Calculated properties

Ba2CaWS6 [I4/m, tetragonal], biaxially strained by +2% in the (100) plane
functional: CHGNet 0.3.0+D3(BJ) (machine-learned potential)
E_strained − E_unstrained: 2.739 meV per atom
⟨σ_∥⟩ (tension positive): 0.863 GPa

ZrPtS4 [P2/m, monoclinic], biaxially strained by -1.5% in the (100) plane
functional: PBE+rVV10L
electron effective mass: 0.46 m_e

hcp Fe [P63/mmc, hexagonal], +3% strain along [11-20], no Poisson relaxation
functional: PET-OMAD-S (machine-learned potential)
remark: without LO-TO splitting
maximum zone-center phonon frequency (no LO-TO splitting): 288 cm^-1

tetragonal BaTiO3 [P4mm]
functional: MACE-MPA-0 (machine-learned potential)
V/N: 13.4 Å3/atom
measured: volume 12.86 Å³/atom (diffraction)

Hf4AgCu [C2/m]
functional: MACE-MPA-0 (machine-learned potential)
minimum optical phonon frequency ω_min at the Γ point (imaginary modes negative): 45.24 cm^-1

Pr2TiAlO6 [R-3], +0.5% uniaxial strain along [0001]
functional: SevenNet-l3i5 (machine-learned potential)
E_strained − E_unstrained: 0.175 meV per atom
uniaxial stress (tension positive): 0.948 GPa

InAlPAs [P3m1, trigonal]
functional: revPBE+D3(BJ)
remark: without LO-TO splitting
maximum zone-center phonon frequency (no LO-TO splitting): 398 cm^-1

RuIrCo [P3m1, trigonal], uniaxial strain ε = +2% along [11-20]
functional: DFT-PBEsol
density of states within about 0.4 eV of the Fermi energy: 1.215 states/eV per atom
max. atomic spin moment m_s: 1.373 μB
E_strained − E_unstrained: 7.888 meV per atom
uniaxial stress (tension positive): 9.408 GPa

PbZnS2 [R-3m, rhombohedral], biaxially strained by -4.5% in the (0001) plane
functional: AM05
electron effective mass: 0.19 m_e

TiTaVSi6 [P2, monoclinic], biaxially strained by -1% in the (100) plane
functional: optB86b-vdW
density of states within about 0.2 eV of the Fermi energy: 0.291 states/eV per atom

Li4NaF5 [I4/mmm], +1.12% shear strain between [001] and [100]
functional: DFT-PBEsol
mean nearest-neighbor separation: 1.969 angstrom
minimum first-shell coordination distance d_min of Li: 1.929 angstrom
longest Li bond length in the first coordination shell: 2.222 angstrom

beta-ZrNCl, 4.5 GPa
functional: PBE+D3(BJ)
remark: without LO-TO splitting
maximum zone-center phonon frequency (no LO-TO splitting): 620 cm^-1
measured: ZrNCl (R-3m) at ambient pressure: highest zone-centre phonon 605 cm⁻¹ (Raman scattering)

GaAl2P3 [Cm, monoclinic], uniaxial strain ε = +1.5% along [001]
functional: DFT-PBE
E_strained − E_unstrained: 2.235 meV per atom
uniaxial stress (tension positive): 2.330 GPa

GeSi7C8 [P3m1, trigonal]
functional: DFT-r2SCAN
calculated direct band gap: 3.756 eV

wurtzite InP
functional: DFT-PBE
V/N: 26.4 Å3/atom
measured: InP (F-43m): volume 25.27 Å³/atom (diffraction)

SrFeCO2 [P4/mmm], -4.5% uniaxial strain along [001], other dimensions held
functional: revTPSS
total magnetic moment per atom: 0.33 μ_B/atom

Mo4S7Se [Pm, monoclinic], biaxially strained by -3% in the (001) plane
functional: DFT (LDA)
calculated direct band gap: 1.098 eV

Al3Sn [I4/mmm, tetragonal]
functional: DFT-PBEsol
minimum optical phonon frequency ω_min at the Γ point (imaginary modes negative): 118.3 cm^-1

Y2GeSiO7 [Cm, monoclinic], (010) plane strained biaxially by +1%, remaining dimensions unchanged
functional: DFT-PBE
mean nearest-neighbor separation: 1.803 angstrom
minimum first-shell coordination distance d_min of Ge: 1.762 angstrom
longest Ge bond length in the first coordination shell: 1.774 angstrom

Ga2Al3P3As2 [Cm, monoclinic]
functional: DFT (LDA)
remark: doubtful
electron effective mass: 0.34 m_e

InGaAl2O6 [R3, rhombohedral], biaxially strained by -1.2% in the (10-10) plane
functional: DFT (LDA)
calculated band-gap energy: 3.39 eV

In3ScO6 [R3], -1.5% biaxial strain in the (0001) plane
functional: DFT-PBEsol
E_strained − E_unstrained: 5.851 meV per atom
⟨σ_∥⟩ (tension positive): -4.817 GPa

Rb2TaNbO6 [Pmm2, orthorhombic], 5 GPa
functional: HSE06@PBE
calculated band-gap energy: 3.89 eV

Hf4S3Te3Se2, freestanding sheet, both in-plane lattice constants changed by -1%
functional: DFT-PBE
work function Φ: 4.97 eV